- Y$_2$AlGe$_3$ in No. 62: GGA-PBEsol formation energy -0.7 eV/atom
- BaW$_2$O$_6$ in No. 63: r²SCAN formation energy -2.6 eV/atom
- SmCuSn in P63/mmc: r²SCAN formation energy -0.7 eV/atom
- Co21Ga2B6 in Fm-3m: revTPSS formation energy -0.2 eV/atom
- Li4V7O12 in P-1: r²SCAN+U formation energy -2.4 eV/atom
- ordered NiGe$_{0.25}$Si$_{0.75}$ in No. 11: r²SCAN formation energy -0.4 eV/atom
- LiNb$_2$O$_5$ in No. 2, no spin: HSE formation energy -2.6 eV/atom
- CaTa2O6 in Pnma: r²SCAN formation energy -3.3 eV/atom
- Ba2Ag2Te3 in C2/m: r²SCAN+rVV10 formation energy -1.2 eV/atom
- Sc4Pd2In5 in Pbam: r²SCAN formation energy -0.6 eV/atom
- ZrMnIr in No. 74: r²SCAN formation energy -0.7 eV/atom
- CaMg$_2$Al$_2$N$_4$ in No. 8: HSE formation energy -1.1 eV/atom
- AgBSe$_2$ in No. 122: r²SCAN+rVV10 formation energy -0.1 eV/atom
- Na3WN3 in Cc: r²SCAN formation energy -0.6 eV/atom; vs experiment: formation enthalpy = -358.7 kJ/mol (high-temperature calorimetry)
- KAg$_3$Te$_2$ in No. 12: r²SCAN+rVV10 formation energy -0.4 eV/atom
- Fe$_5$Ga$_3$Ge$_2$ in No. 63: r²SCAN formation energy -0.1 eV/atom
- rock-salt TiN in Fm-3m: vdW-DF3-opt2 formation energy -2.0 eV/atom; vs experiment: formation enthalpy = -336.4 kJ/mol (298 K)
- In$_4$Te$_3$S$_2$ in No. 12: r²SCAN+rVV10 formation energy -0.5 eV/atom
- TiNb2O6 in P42nm: r²SCAN formation energy -3.0 eV/atom
- fluorite-type RaF$_2$: r²SCAN+rVV10 formation energy -4.1 eV/atom
- Y$_5$Sn$_4$ in No. 64: r²SCAN formation energy -0.9 eV/atom
- EuRu$_2$CP in No. 63: r²SCAN formation energy -0.6 eV/atom
- La$_2$ZrO$_5$ in No. 62: HSE formation energy -3.6 eV/atom
- Ag$_2$CdSnSe$_2$S$_2$ in No. 5: HSE06+D3 formation energy -0.4 eV/atom
- TiCuAl$_2$ in No. 123: r²SCAN formation energy -0.4 eV/atom
- Ag3Te2 in C2/m: r²SCAN formation energy -0.1 eV/atom
- CaB$_2$C$_6$ in No. 38: r²SCAN+rVV10 formation energy -0.2 eV/atom
- α-PbO2-type SnO$_2$ in No. 60: r²SCAN formation energy -1.8 eV/atom; vs experiment: SnO2 (tetragonal, P42/mnm): formation enthalpy = -580.7 kJ/mol (298 K)
- MgMnPF in No. 129: r²SCAN formation energy -1.7 eV/atom
- Sc6WO12 in R-3: r²SCAN formation energy -3.6 eV/atom; vs experiment: formation enthalpy = -6577.2 kJ/mol
- Th2N3H in P3m1: HSE formation energy -1.4 eV/atom
- TaCo$_3$Ga$_2$ in No. 164: GGA-PBEsol formation energy -0.3 eV/atom